Calculated properties

According to PBEsol, a (0 1 0)-oriented surface of SnGeO₄ (Cmmm, No. 65) (9.8 Å thick layer) has an ionization energy of 7.19 eV.

According to LAK, an atomically thin sheet of In₂SeS (P6₃mc, No. 186) (layer count 3) (remark: doubtful) has an ionization energy of 6.31 eV.

According to LDA, a (112̄0)-oriented surface of Li₄SSe (R3̄m, No. 166) (10.4 Å thick layer) has an ionization energy of 5.48 eV.

According to LDA, a (112̄0)-oriented surface of ScH₂Cl (P6/mmm, No. 191) (5.4 Å thick layer) has an ionization energy of 4.49 eV.

At the PW91 level, a (101̄0)-oriented surface of Sn₃SeTe₂ (P3̄m1, No. 164) (15.1 Å thick layer) shows an ionization energy of 4.22 eV.

As measured, the (110) surface of AlSb (F-43m) has an ionisation energy of 5.22 eV (single crystal, (110) face, 2e+17 carriers per cm³, 300 K, p-type, photoemission threshold). At the rSCAN level, a (1 1 0)-oriented surface of AlSb (6.6 Å thick layer) shows an ionization energy of 5.17 eV.

According to PBEsol, a (0 0 1)-oriented surface of ZrGeO₄ (I4₁/a, No. 88) (10.5 Å thick layer) has an ionization energy of 7.56 eV.

Experimentally, CdSe (wurtzite, P63mc) has an ionisation energy of 6.62 eV ((110) face, photothreshold). At the HSE06 level, the (110) surface of zinc-blende CdSe (F-43m) (13.1 Å film) shows an ionization energy of 6.27 eV.

According to LDA+SOC, an atomically thin sheet of GeBrI (P3m1, No. 156) (1 monolayer) (remark: doubtful) has an ionization energy of 6.09 eV.

According to LDA, a (112̄0)-oriented surface of CdZnO₂ (P3m1, No. 156) (8.4 Å thick layer) has an ionization energy of 5.92 eV.

At the optB88-vdW level, a (112̄0)-oriented surface of TlBiSeTe (R3m, No. 160) (6.6 Å thick layer) shows an ionization energy of 4.52 eV.

According to PBE0@PBE, a (100) slab of GeSiN₂O (~10 Å thick, indexed on the ordered crystal's axes, outermost N replaced by As) has an ionization energy of 6.21 eV.

Measurements on CuInSe2 (I-42d) find an ionisation energy of 5.65 eV (single crystal, (011) face, photoelectron spectroscopy). At the PBEsol level, the (110) surface of chalcopyrite CuInSe2 (I-42d) (12.2 Å film) shows an ionization energy of 5.00 eV.

According to LDA, the (110) surface of Pb2SnSe2Te (I4/mmm) (12.2 Å film) has an ionization energy of 4.15 eV.

At the HSE06@PBE level, a (1 0 0)-oriented surface of Cd₂MgSe₃ (I4̄m2, No. 119) (10.7 Å thick layer) shows an ionization energy of 6.40 eV.

According to PBEsol, a (1 0 0)-oriented surface of Sr₂MoRuO₆ (I4/m, No. 87) (11.2 Å thick layer) has an ionization energy of 4.08 eV.

At the PBEsol level, the (11-20) surface of Cu2GaAlO4 (P-3m1) (5.8 Å film) shows an ionization energy of 4.88 eV.

At the HSE06 level, a (112̄0)-oriented surface of CdHgSSe (R3m, No. 160) (8.5 Å thick layer) shows an ionization energy of 6.17 eV.

At the HSE06@PBE level, a sheet of Mo2S3Te (remark: doubtful) shows an ionization energy of 6.15 eV.

At the rSCAN level, a (1 1 0)-oriented surface of c-BP (11.3 Å thick layer) shows an ionization energy of 5.81 eV.

At the r²SCAN+D3(BJ) level, an atomically thin sheet of InGaSeTe (R3m, No. 160) (layer count 3) (remark: doubtful) shows an ionization energy of 5.85 eV.

According to LDA, a sheet of Zr2N2ClBr (R3m) (2 layers) (remark: doubtful) has an ionization energy of 6.83 eV.

At the PBE level, a (11-20) film of InN (about 7 Å thick) shows an ionization energy of 5.36 eV.

At the rev-vdW-DF2 level, an atomically thin sheet of SnPtSe₄ shows an ionization energy of 5.70 eV.